| Compound | Symmetry | Theory | Volume per atom [Å3/atom] | lab value |
|---|---|---|---|---|
| m-zirconium(IV) oxide | - | rigid-ion Morse (force field) | 12 | volume = 11.70 Å³/atom (diffraction) |
| monoclinic Sn$_2$SiGe$_7$ | Cm, no. 8 | GGA-PBEsol | 25 | - |